Simulation summary

1. AsTeBr in P3m1, no. 156: r2SCAN+rVV10 mean atomic volume 28.7 Å^3/atom
2. NbS$_{3}$ in P2$_{1}$/m, no. 11: r2SCAN+rVV10 mean atomic volume 18.2 Å^3/atom
3. Mn$_{2}$HgCs$_{3}$Cl$_{9}$ in R$\bar{3}$m, no. 166: r2SCAN+U+rVV10 mean atomic volume 28.1 Å^3/atom
4. Pt2TeSe3 in P3m1: r2SCAN mean atomic volume 24.4 Å^3/atom
5. AuAgBr$_{2}$ in P$\bar{4}$2m, no. 111: r2SCAN+rVV10 mean atomic volume 27.0 Å^3/atom
6. TaNaF$_{6}$ in R$\bar{3}$, no. 148: r2SCAN mean atomic volume 16.3 Å^3/atom
7. EuNaS$_{2}$ in R$\bar{3}$m, no. 166: r2SCAN+rVV10 mean atomic volume 23.4 Å^3/atom
8. B2 RhSc in Pm$\bar{3}$m, no. 221: r2SCAN mean atomic volume 16.6 Å^3/atom [experiment: volume 16.45 Å³/atom (diffraction)]